r2SCAN meta-GGA predicts that gallium arsenide (P63/mmc) has a bulk modulus of 80 GPa. Experiment gives GaAs (zincblende, F-43m) a bulk modulus of 75.5 GPa (300 K).
SevenNet-l3i5 (machine-learned potential) predicts that AlAs6Ga3In2 (P3m1) has a bulk modulus of 55 GPa.
EAM (force field) predicts that Mo4TaW2Zr (R-3m) has a bulk modulus of 242 GPa.
DFT (PBE) gives ScInN2 (P3m1) a bulk modulus of 129 GPa.
DFT (PBEsol) predicts that palladium has a bulk modulus of 206 GPa. Experimentally, it has a bulk modulus of 180 GPa (fcc).
PET-OMAD-S (machine-learned potential) predicts that ordered GaP0.4As0.4Sb0.2 (R3m) has a bulk modulus of 65 GPa.
PET-MAD-S 1.6+D3(BJ) (machine-learned potential) predicts that CaSrF2I2 (R-3m) has a bulk modulus of 23 GPa.
PET-OMat-S+D3(BJ) (machine-learned potential) predicts that magnesium silicon nitride (P3m1) has a bulk modulus of 157 GPa. In experiments on MgSiN2 (Pna21), the bulk modulus is 184 GPa (powder).
MACE-MPA-0 (machine-learned potential) gives ordered Mg0.2Cd0.8O (R3m) a bulk modulus of 92 GPa.
SevenNet-0 (machine-learned potential) gives CsF3Tl (Pm-3m) a bulk modulus of 39 GPa.
DFT (PBEsol) predicts that titanium nitride has a bulk modulus of 301 GPa. When it is measured, the bulk modulus is 277 GPa.
PET-OMat-S (machine-learned potential) gives MgPbSSe (P4/mmm) a bulk modulus of 54 GPa.
SevenNet-l3i5 (machine-learned potential) gives ordered Mg0.5CdHg0.5CuO3 (Cm) a bulk modulus of 94 GPa.
PET-OMat-S (machine-learned potential) predicts that manganese telluride (P63/mmc) (remark: doubtful: it relaxed to a cell whose proportions differ from the given one's by over 8%) has a bulk modulus of 50 GPa. Measurements on MnTe (F-43m) find a bulk modulus of 37 GPa (film, from Brillouin-scattering elastic constants).
PET-MAD-S 1.6 (machine-learned potential) gives Mo2N3W (P-3m1) a bulk modulus of 308 GPa.
EAM (force field) gives Cu3Pt2 (I4/mmm) a bulk modulus of 152 GPa.
DFT (PBE) predicts that LiPSe2 (C2/m) has a bulk modulus of 18 GPa.
MACE-MPA-0 (machine-learned potential) gives AgCe2CoIn (Pmc21) a bulk modulus of 66 GPa.
DFT (PBE) gives orthorhombic iron(II) disulfide a bulk modulus of 148 GPa. As measured, FeS2 (Pnnm) has a bulk modulus of 146.5 GPa (marcasite, 298 K, DAC XRD compression).
optB88-vdW gives PtS4Ti (P-3m1) a bulk modulus of 46 GPa.
EAM (force field) gives CoFe3Ni5Pd3 (Pmm2) a bulk modulus of 151 GPa.
PET-OMat-S (machine-learned potential) predicts that NaNbS2 (P63/mmc) has a bulk modulus of 78 GPa.
DFT (PBEsol) predicts that PtAu (Pm-3m) has a bulk modulus of 223 GPa.
SevenNet-0 (machine-learned potential) gives AlMo6Pt (P-4m2) a bulk modulus of 251 GPa.